Task: estimate the DFT-r2SCAN result for BaGeO3 (R-3) (remark: without LO-TO splitting).
Answer: ω_max(Γ) 695 cm-1

Q: What does DFT-r2SCAN give for Ag2Te2Se (C2/m) (+3.6% shear strain between [100] and [010]) (remark: without LO-TO splitting)?
A: The ω_max(Γ) is 187 cm-1.

Task: estimate the PET-OMat-S (machine-learned potential) result for Mg2PdNi (P4/mmm) (remark: without LO-TO splitting).
Answer: ω_max(Γ) 314 cm-1

Q: What does DFT-PBEsol give for Bi2Ge2O7 (C2/m) (remark: without LO-TO splitting)?
A: The ω_max(Γ) is 888 cm-1.

Q: What does DFT-PBEsol give for In2Al2NP3 (Pmm2) (under uniaxial strain of -3% in the [010] direction) (remark: without LO-TO splitting)?
A: The ω_max(Γ) is 654 cm-1.

Q: What does PET-OMAD-S (machine-learned potential) give for Cd3SbBr2Cl (Pm) (remark: without LO-TO splitting)?
A: The ω_max(Γ) is 242 cm-1.

Q: What does DFT-r2SCAN give for Na2ZnGeCl6 (R3) (remark: without LO-TO splitting)?
A: The ω_max(Γ) is 342 cm-1.

Q: What does GFN1-xTB (tight binding) give for In3Al2NP4 (Imm2) (remark: without LO-TO splitting)?
A: The ω_max(Γ) is 492 cm-1.

Q: What does PET-OMat-S (machine-learned potential) give for TlCoCl3 (P63/mmc) (ε_biax = -2.4% in the (10-10) plane, all other strains zero) (remark: without LO-TO splitting)?
A: The ω_max(Γ) is 263 cm-1.

Task: estimate the HSE03 result for PtRh2Cd (Cmmm) (remark: without LO-TO splitting).
Answer: ω_max(Γ) 239 cm-1

Task: estimate the HISS result for SrHfPd2 (P4/mmm) (remark: without LO-TO splitting).
Answer: ω_max(Γ) 162 cm-1

Q: What does DFT-r2SCAN give for Ge2SnS2Te (P3m1) (remark: doubtful: it relaxed to a cell whose proportions differ from the given one's by over 8%; without LO-TO splitting)?
A: The ω_max(Γ) is 253 cm-1.

Task: estimate the PET-OMAD-S (machine-learned potential) result for KRhSe2 (R3m) (+1.5% (0001) biaxial strain) (remark: without LO-TO splitting).
Answer: ω_max(Γ) 228 cm-1

Task: estimate the DFT-HSE06 result for Au4In7Sb (P-43m) (remark: without LO-TO splitting).
Answer: ω_max(Γ) 144 cm-1

Q: What does DFT-PBEsol give for KNbO3 (Amm2) (applied [001]–[100] shear of +3.38%) (remark: without LO-TO splitting)?
A: The ω_max(Γ) is 587 cm-1.
Experimentally, unstrained KNbO3 (orthorhombic perovskite, Amm2) has a highest zone-centre phonon of 600 cm⁻¹ (ceramic, 300 K, Raman).

Task: estimate the PET-MAD-S 1.6 (machine-learned potential) result for Cu2ZnSiS2Te2 (C2) (-1.5% (001) biaxial strain) (remark: without LO-TO splitting).
Answer: ω_max(Γ) 457 cm-1